PBEsol predicts that Ge7Si9 in Pm (+2.4% biaxial strain in the (010) plane, other dimensions held) (remark: doubtful) has an energy relative to the unstrained structure of 15.24 meV/atom. r2SCAN predicts that Li2AgPb in #216 has an enthalpy of formation of -0.3 eV/atom. PET-OMat-S (machine-learned potential) predicts that ordered Ta0.5Nb0.5Ru3 in #123 (+0.75% strain applied along the [100] axis) has a volume of 15 A^3/atom. In the lab, GeO2 (P42/mnm) at ambient pressure shows a volume of 9.26 Å³/atom (diffraction). LAK predicts that pyrite-type germanium dioxide (under 3 GPa pressure) has a volume of 9 A^3/atom. SCAN predicts that NaNb4O5F in P4/mmm (-1% biaxial strain in the (001) plane) has a calculated bandgap energy of 0.0 eV. rigid-ion Morse (force field) gives Sn3SiO8 in C2 (remark: without LO-TO splitting) a highest optical phonon frequency at Γ of 844 cm^-1. When BP (adamantine, F-43m) is measured, the band gap is 2.0 eV (300 K). LDA gives boron phosphide in #42 a calculated bandgap energy of 0.0 eV. PBEsol predicts that SnGe2N4 in #74 ((001)-plane biaxial strain: +2%, cell clamped out of plane) has a mean nearest-neighbor separation of 1.987 Å, a distance from nitrogen to the closest atom in its first coordination shell of 1.916 Å and a longest N–neighbour distance in the first coordination sphere of 2.157 Å. LDA predicts that Sn2PbZrO6 in Fm-3m has a calculated lowest direct bandgap of 1.780 eV. MS2 gives MgHgSeTe in Pmm2 a calculated bandgap energy of 0.7 eV. LDA predicts that Ga4Te2SeS in #156 (remark: doubtful: the gap is so narrow that the bands may be inverted) has a m_h* (harmonic average over directions) of 0.200 m_e. revTPSS gives NbAsP in #8 (under 12 GPa pressure) (remark: doubtful: the average over energy may be far from the value at the Fermi level itself, and can even change the other way) a N(E) within ~0.4 eV of E_F of 0.140 states/eV per atom. GFN1-xTB (tight binding) predicts that ZB gallium arsenide (+2.25% [110]/[001] shear strain) has a lowest optical phonon frequency at Γ (imaginary shown as negative) of 208.7 cm^-1. LDA gives CuNbO3 in #167 (-1.2% strain applied along the [1-100] axis) an electron band mass of 0.48 m_e. TPSS gives AgInAu2Sn in #156 (biaxial ε_∥ = +2.4%, (10-10) plane) a N(E) within ~0.2 eV of E_F of 0.361 states/eV per atom. PBE gives Cs2CuScI6 in #225 a ρ of 4.730 g/cm^3, a mean nearest-neighbor separation of 3.161 Å, a lattice constant a of 11.68 Å and a mean distance d_avg of the 6 nearest atoms from the Sc site of 2.923 Å.